YCd3 (Fm-3m): theory against experiment

Lattice constant a
- calculated, DFT-r2SCAN: 7.131 Å
- calculated, DFT-PBEsol: 7.047 Å
- calculated, DFT-PBE: 7.195 Å
- measured: 7.412 Å (diffraction)

Volume
- calculated, DFT-r2SCAN: 22.66 Å³/atom
- calculated, DFT-HSE06: 23.02 Å³/atom
- calculated, WC: 21.79 Å³/atom
- calculated, SevenNet-0 (machine-learned potential): 23.34 Å³/atom
- calculated, optB88-vdW: 23.44 Å³/atom
- calculated, DFT (LDA): 20.87 Å³/atom
- calculated, PET-OMAD-S (machine-learned potential): 21.87 Å³/atom
- calculated, DFT-PBE: 23.28 Å³/atom
- calculated, PW91: 23.22 Å³/atom
- calculated, DFT-PBEsol: 21.87 Å³/atom
- calculated, HISS: 22.89 Å³/atom
- calculated, PET-OMat-S (machine-learned potential): 23.28 Å³/atom
- calculated, r2SCAN+rVV10: 22.3 Å³/atom
- calculated, rev-vdW-DF2: 22.88 Å³/atom
- measured: 25.45 Å³/atom (diffraction)